Formula & Space group & experiment & Theory & Calculated VBM–CBM gap [eV] \\
\hline
C15 LaNi2 & Fd-3m & LaNi2 (phase not stated): band gap = 0 eV (a metal, no gap) & GGA-PBE & 0.00 \\
InAlP2 & Pna21 & In0.5Al0.5P (zincblende random alloy, F-43m): smallest direct gap = 2.6 eV (film, low-temperature optical absorption) & DD-r2SCANH with spin-orbit coupling & 2.69 \\
TlAlSBr2 & Immm & - & HSE & 2.94 \\
SrPb2F6 & P-62m & - & HSE & 4.35 \\
RbLu2F7 & P63/m & - & HSE & 9.17 \\
Li2CaBeN2 & R-3m & - & HSE & 2.99 \\
HgIr2O4 & Fd-3m & - & HSE & 0.70 \\
C-type Gd2O3 & - & band gap = 5.3 eV (bixbyite) & r²SCAN & 4.04 \\
BaNiIn2 & Cmcm & - & r²SCAN & 0.00 \\
NaLiSi2 & C2/c & - & LDA & 0.79 \\
Na3B3O4(OH)4 & Cc & - & an optimally tuned hybrid & 9.01 \\
SrGeP2 & Pna21 & - & r2SCAN+rVV10 & 1.56 \\
BaSrZn4P4 & P4/mmm & - & PBE0 & 1.24 \\
Ag2TeI6 & C2 & - & HSE & 2.03 \\
Na2Lu2FeO5 & P1 & - & r2SCAN+U & 1.35 \\
Sr2Cu(OH)6 & P21/c & - & r²SCAN & 1.97 \\
TlBiCd2O6 & R3 & - & HSE & 1.05 \\
Na5LiO3 & P-1 & - & GGA-PBE & 1.94 \\
NbSiSeBr7 & C2 & - & r2SCAN+rVV10 & 1.76 \\
AcMg2FeH8 & P-3m1 & - & r²SCAN & 0.00 \\
PbVTe3 & Cmcm & - & GGA-PBE & 0.00 \\
BaCdSi2O6 & C2/c & - & HSE & 5.40 \\
Nb5Si3C & P63/mcm & - & GGA-PBE & 0.00 \\
Zn2SeS & P63mc & - & HSE & 2.63 \\